Computed values

Formula; Symmetry; System; Method; Remark; Result; measured
Al2PSb; R3m; +1% biaxial strain parallel to (0001); revTPSS; -; "elastic strain energy 2.068 meV per atom; average of the two in-plane principal stresses (tension taken as positive) 1.347 GPa"; -
Cr4Cu3O12Sr; Im-3; -; r²SCAN; -; largest single-site spin moment (m_max) 2.600 μ_B; -
Bi2PbTe4; -; isolated sheet; r²SCAN; -; computed lowest direct bandgap 1.517 eV; -
Pb3HfTi2O9; Cmmm; at 6 GPa; r²SCAN; -; effective mass of electrons 0.76 m₀; -
Al3Cd2GaS8; C2; +1.5% biaxial strain parallel to (010); r²SCAN; -; computed lowest direct bandgap 2.994 eV; -
AlAs2In3Sb2; C2; -; AM05; doubtful: it includes the strain energy of another functional's geometry; E_form -0.16 eV per atom; -
Pb2TeS; P4/mmm; -; r²SCAN; -; "c33 123.2 GPa; c44 16.16 GPa; Poisson's ratio (Hill) 0.256; speed of sound (longitudinal, polycrystalline) 3.342 km/s; polycrystalline transverse sound velocity 1.913 km/s; Debye temperature from elastic wave velocities 201.2 K"; -
10H-ZnS; P63mc; at 3 GPa; PBEsol0; -; computed lowest direct bandgap 3.983 eV; ZnS (β, F-43m) at ambient pressure: band gap = 3.6 eV (0 K)
CoNiSi4; R-3m; -1.6% biaxial strain parallel to (0001); PBEsol; -; relative change in the (0001) interplanar spacing 1.139 %; -
In2SeTe; R3m; -; PBEsol+D3(BJ); -; E_form -0.30 eV per atom; -
AuLiSe; P4/mmm; -; PBE; -; volume per atom 23.6 Å^3/atom; -
La2O6RuTi; Fm-3m; -; LDA; -; volume per atom 11.7 Å^3/atom; -
Ca2Ge2MgPb; P-4m2; ordered, space group P-4m2, 100% unlike pairs; PBEsol; -; computed energy gap 0.00 eV; -
Co6TaGeSi; P-6; spins ferromagnetic; LDA; -; total magnetic moment per atom 0.28 μ_B/atom; -
Al2CrMn; Fm-3m; -; LDA; without LO-TO splitting; highest phonon wavenumber at q = 0 (without LO–TO splitting) 350 cm^-1; -
InKSe2; I-42d; +1% biaxial strain parallel to (001); PET-OMat-S (machine-learned potential); -; volume per atom 34.6 Å^3/atom; unstrained InKSe2 (C2/c): volume = 31.17 Å³/atom (diffraction)
CN2Nb2V; Immm; -; MACE-MPA-0 (machine-learned potential); -; E_form -0.81 eV per atom; -
In2AsSb; P-4m2; -; PET-OMat-S (machine-learned potential); -; frequency of the lowest Γ-point optical mode (negative values denote imaginary frequencies) 43.58 cm^-1; -
Co3Fe; Cmmm; -1.2% biaxial strain parallel to (001); PBEsol; doubtful; "DOS within ~0.2 eV of EF 0.997 states/eV per atom; electron spin polarization in an energy window around EF -63.74 %"; -
MgZn; Fd-3m; -; r²SCAN; -; "DOS within ~0.2 eV of EF 0.309 states/eV per atom; average band velocity magnitude at EF 11.29 10⁵ m/s"; -
SeSnSr3; P3m1; -; PBE; -; computed energy gap 0.30 eV; -
VS2 (vanadium disulfide); Pa-3; -; MACE-MPA-0 (machine-learned potential); -; ΔE relative to P42/mnm 73.70 meV per atom; -
Ba2CoH6O6; P21/c; +2.4% biaxial strain parallel to (010); PBE; -; total magnetic moment per atom 0.20 μ_B/atom; -
GeSi; P-6m2; (0001) in-plane biaxial strain of +1.6%, no out-of-plane cell relaxation; PBE; -; computed energy gap 0.28 eV; Si0.5Ge0.5 (alloy, amorphous): optical gap = 1.43 eV (film, hydrogenated a-Si,Ge:H, about 50 at.% Ge, magnetron sputtered, Tauc plot)